Computed values

* ScCdGa (P-6m2): GGA-PBEsol volume 19.0 Å³/atom
* Zr2NbPtS8 (Imm2): rVV10 volume 21.4 Å³/atom
* Mo4CrSi3 (I4/mcm), biaxially strained by +1% in the (100) plane: MACE-MPA-0 (machine-learned potential) volume 13.8 Å³/atom
* YWO4 (Cmmm): r²SCAN volume 13.0 Å³/atom
* germanium carbide (P3m1), biaxially strained by -1% in the (0001) plane: r2SCAN+rVV10 volume 12.5 Å³/atom
* Ti3MnPd4 (P4/mmm), biaxially strained by -2.4% in the (001) plane: PET-OMat-S (machine-learned potential) volume 14.9 Å³/atom
* CuAg3Cd2Ge2S2Te6 (P1), at p = 8 GPa: r²SCAN volume 23.6 Å³/atom
* Ti10ON (P-1): PET-OMat-S (machine-learned potential) volume 15.1 Å³/atom
* Hg4SSeTe2 (Fmm2): Stillinger-Weber (force field) volume 30.0 Å³/atom
* YScGaN3 (Imm2), at p = 5 GPa: GGA-PBEsol volume 11.5 Å³/atom
* BaLi4GeSi2 (P4/mmm): GGA-PBEsol volume 21.2 Å³/atom
* NiPt5Cu4 (P4/mmm): r²SCAN volume 13.4 Å³/atom
* KGeBi (P63mc): GGA-PBEsol volume 33.4 Å³/atom
* FeCo5Zn2 (I4/mmm): GGA-PBEsol volume 11.1 Å³/atom
* HfCoSi (Pnma), biaxially strained by -2.4% in the (001) plane: PET-OMat-S (machine-learned potential) volume 14.1 Å³/atom
* Ba2SrWO6 (C2/m): GGA-PBEsol volume 15.6 Å³/atom
* Ti3MoCu3 (R3m), at p = 3 GPa: r²SCAN volume 14.4 Å³/atom
* Rb3ReH6 (Fm-3m): PET-OMat-S (machine-learned potential) volume 18.1 Å³/atom
* D022 VPd3: MACE-MPA-0 (machine-learned potential) volume 14.8 Å³/atom; vs expt.: volume = 14.34 Å³/atom (diffraction)
* C7H6N4Te3 (P-1): HSE06+D3 volume 15.1 Å³/atom
* alpha-Ti (P63/mmc): GFN1-xTB (tight binding) volume 18.3 Å³/atom; vs expt.: volume = 17.64 Å³/atom (diffraction)
* Zn2GaMg (Pmma), -2% strain applied along the [001] axis: GGA-PBEsol volume 16.1 Å³/atom
* Fe2Co3Pd4 (C2/m): EAM (force field) volume 13.0 Å³/atom
* Mn3Fe2Ni2 (Imm2), at p = 10 GPa: MACE-MPA-0 (machine-learned potential) volume 10.6 Å³/atom
* Zr4HfSiN2 (P-6m2), biaxially strained by +2.4% in the (0001) plane: MACE-MPA-0 (machine-learned potential) volume 17.3 Å³/atom
* YOI (R-3m), -1.2% biaxial strain in the (0001) plane: rev-vdW-DF2 volume 22.9 Å³/atom
* LiCo2IO6 (R3): r²SCAN volume 9.8 Å³/atom
* lanthanum diantimonide (Cmmm): GGA-PBEsol volume 28.4 Å³/atom
* CdHg4Se5 (I-4), biaxially strained by -1.5% in the (001) plane: Stillinger-Weber (force field) volume 27.7 Å³/atom
* Ta5VPtSb (Pmm2): r²SCAN volume 17.4 Å³/atom
* ScPt2Ga7 (I4/mmm), biaxially strained by -2.4% in the (110) plane: r²SCAN volume 17.0 Å³/atom
* H8P2ClF (F-43m): PET-MAD-S 1.6+D3(BJ) (machine-learned potential) volume 10.7 Å³/atom